Calculated properties

| Crystal | Symmetry | Case | Theory | Cell volume per atom [Å³ per atom] | expt. |
|---|---|---|---|---|---|
| epsilon-Ag3Sn | Pmmn | +0.8% biaxial strain in the (001) plane | PET-OMAD-S (machine-learned potential) | 18.2 | unstrained Ag3Sn (Pmmn): volume = 18.49 Å³/atom (diffraction) |
| tetragonal Li2ClF | P4/mmm | - | DFT-r2SCAN | 12.9 | - |
| orthorhombic CsGeI2Br | Pmmm | biaxially strained by -1.6% in the (001) plane | DFT-PBEsol | 36.8 | - |
| TiNb | Pmmn | - | WC | 17.2 | - |
| Mo5Ge3 | I4/mcm | - | DFT-r2SCAN | 15.0 | - |
| cubic AlSb | F-43m | - | DFT (LDA) | 28.7 | volume = 28.86 Å³/atom (diffraction) |
| orthorhombic Ta2SrBaO6 | Amm2 | +0.8% strain applied along the [100] axis | DFT-PBEsol | 13.3 | - |
| CHfSiO6 | P1 | +1% biaxial strain in the (100) plane | DFT-PBEsol | 11.9 | - |